Compound & Symmetry & Case & Functional & Remark & Result & measured \\
\hline
ZrTa7C8 & I4/mmm & -2.4% biaxial strain in the (001) plane & MACE-MPA-0 (machine-learned potential) & - & volume per atom 11.0 A^3/atom & - \\
O3 Sc1 Y1 & #194 & - & r2SCAN & - & vt (polycrystal) 4.114 km s⁻¹; θD from the mean sound velocity 573.6 K & - \\
Ag8 Cs1 Y1 & #12 & - & PBE & - & D_calc 6.393 g cm⁻³; mean NN distance 2.925 Å; a 13.81 Å; lattice parameter b 4.704 Å; unit cell dimension c 9.078 Å; conventional unit-cell parameter β 107.1 ° & - \\
Ni & #225 & FM & PBEsol & - & a 3.461 Å; D_calc 9.402 g cm⁻³; mean NN distance 2.447 Å & Ni (Fm-3m): density = 8.908 g/cm³ (298 K); Ni (fcc, Fm-3m): a = 3.524 Å \\
low cristobalite (SiO2) & - & - & PET-OMAD-S (machine-learned potential) & - & volume per atom 14.9 A^3/atom & volume = 14.27 Å³/atom (diffraction) \\
C1 Hg1 Se1 Si1 & - & sheet, isotropic in-plane strain of +6% & PBE & doubtful & workfunction 4.43 eV & - \\
ordered PbS0.5Te0.5 & #12 & under uniaxial strain of -3% in the [001] direction & PBEsol & doubtful: the gap is so narrow that the bands may be crossed or inverted & computed electronic band gap 0.12 eV & - \\
K1 Se1 & #189 & lattice fixed to that of KTe & PBEsol & - & wavenumber of the lowest-lying optical phonon at the Brillouin zone centre (negative if imaginary) 28.24 1/cm & - \\
Bi2 Ge1 Sn1 Te5 & #160 & - & optB88-vdW & doubtful & CBM effective mass 0.21 mₑ & - \\
ordered Hf0.5Zr0.5Se2 & #12 & - & PET-OMat-S+D3(BJ) (machine-learned potential) & without LO-TO splitting & highest optical phonon frequency at Γ 245 1/cm & - \\
Al3 As2 Sb1 & #156 & - & PBE & - & wavenumber of the lowest-lying optical phonon at the Brillouin zone centre (negative if imaginary) 54.15 1/cm & - \\
cubic SrZrO3 & - & - & optB86b-vdW & - & computed electronic band gap 3.36 eV & - \\